3R-MoSe2 (under uniaxial strain of +2% in the [0001] direction, other dimensions fixed) was studied in DFT-LDA, where its hole mass (harmonic mean over directions) equals 1.087 m_e. In experiments on MoSe2 (P63/mmc), the hole mass is 0.6 m_e (monolayer, 80 K, micro-ARPES).
AlB6N7 (space group R3) was studied in GGA-PBEsol (remark: doubtful), where its hole mass (harmonic mean over directions) equals 2.016 m_e.
Within r2SCAN+rVV10, ZrPtSnSe6 (space group P3m1) (remark: doubtful: the gap is so narrow that the bands may be inverted) is found to have a hole mass (harmonic mean over directions) of 0.865 m_e.
NaTlAu2I4 (space group I222) was studied in GAM, where its hole mass (harmonic mean over directions) equals 0.992 m_e.
Y6IrO12 (space group R-3) (uniaxial strain ε = +4.5% along [0001]) was studied in r²SCAN (remark: doubtful), where its hole mass (harmonic mean over directions) equals 3.478 m_e.
Within r²SCAN, Cs4RbLiO2Se (space group P4/mmm) (remark: doubtful) is found to have a hole mass (harmonic mean over directions) of 1.667 m_e.
MgTiF6 (space group Fm-3m) was studied in r²SCAN (remark: doubtful), where its hole mass (harmonic mean over directions) equals 3.053 m_e.
WAlO4 (space group C2/m) (biaxially strained by +3% in the (100) plane, cell otherwise fixed) was studied in DFT-LDA (remark: doubtful), where its hole mass (harmonic mean over directions) equals 6.038 m_e.